Calculated properties

Within DFT-PBEsol, La4SbAs3 in Pm-3m is found to have a density of 6.279 g/cm³, a mean distance to the nearest neighbour of 3.101 Å, a lattice constant a of 6.202 Å, a mean distance from Sb to its 6 nearest neighbours of 3.101 Å and a mean distance from As to its 6 nearest neighbours of 3.101 Å.
Within MACE-MPA-0 (machine-learned potential), B<sub>2</sub>IrN<sub>2</sub>NiY<sub>2</sub> in P-4m2 is found to have a formation energy of -1.21 eV per atom.
Within HSE06+D3, 3R-In<sub>2</sub>S<sub>4</sub>Zn (+1.5% biaxial strain in the (0001) plane) (remark: without LO-TO splitting) is found to have a highest zone-center phonon of 375 cm⁻¹.
Al<sub>5</sub>Ge in Cmmm was studied in MACE-MPA-0 (machine-learned potential), where its lowest optical phonon at the zone centre (negative if imaginary) equals 74.32 cm⁻¹.
Within DFT-r2SCAN, Ga<sub>2</sub>MgS<sub>3</sub>Se in P1 is found to have a density of 3.484 g/cm³, a mean distance to the nearest neighbour of 2.327 Å, a lattice constant a of 5.548 Å, a lattice constant b of 5.622 Å, a lattice constant c of 6.457 Å and a mean distance from the Mg site to its 4 nearest neighbours of 2.491 Å.
AuCaSbSr in F-43m was studied in DFT-PBEsol, where its formation energy equals -0.90 eV per atom.
Within DFT-PBEsol, Br<sub>2</sub>CsI<sub>4</sub>In<sub>2</sub>Y in P1 is found to have a volume of 44.3 Å³ per atom.
ordered In<sub>0.25</sub>Ga<sub>0.75</sub>As in Pmm2 was studied in DFT-HSE06, where its calculated band gap equals 0.97 eV. As measured, In0.25Ga0.75As (alloy, F-43m) has a band gap of 1.18 eV (film, strained on GaAs, optical measurement).
AuPt in Pmmn was studied in DFT-PBEsol, where its density of states within about 0.2 eV of the Fermi level equals 1.010 states/eV per atom, its mean Fermi velocity equals 3.632 10⁵ m/s, its Drude plasma energy (mean over directions) equals 5.992 eV, its resistivity times mean free path, ρλ (mean over directions) equals 7.747 10⁻¹⁶ Ω m² and its energy relative to the CuPt type structure equals 29.80 meV/atom.
Within DFT-r2SCAN, AlN in P4<sub>2</sub>/mnm (+3% uniaxial strain along [110], other dimensions held) is found to have an energy relative to the unstrained cell of 10.28 meV/atom and a uniaxial stress, positive in tension of 10.35 GPa.
Within TPSS, ordered CdS<sub>0.2</sub>Se<sub>0.2</sub>Te<sub>0.6</sub> in Cm (remark: doubtful: it includes the strain energy of another functional's geometry) is found to have a formation energy of -0.47 eV per atom.
Within HSE06+D3(BJ), Cu<sub>2</sub>S<sub>3</sub>TeV in Cm is found to have a formation energy of -0.44 eV per atom.
Within DFT-PBEsol, BiO<sub>2</sub>Rb in C2/c is found to have a formation energy of -1.38 eV per atom.
Within DFT-PBEsol, MoNi4 in I4/m (-1.5% biaxial strain in the (001) plane) is found to have a calculated band gap of 0.00 eV. When unstrained MoNi4 (I4/m) is measured, the band gap is 0 eV (metallic, no gap).
Within DFT (LDA), F<sub>2</sub>KTl in R-3m is found to have an electron effective mass of 0.49 electron masses.
H<sub>6</sub>IrLa in R-3m (-2.4% biaxial strain in the (11-20) plane) was studied in vdW-DF-cx, where its energy relative to the unstrained cell equals 5.407 meV/atom and its mean in-plane stress, positive in tension equals -4.137 GPa.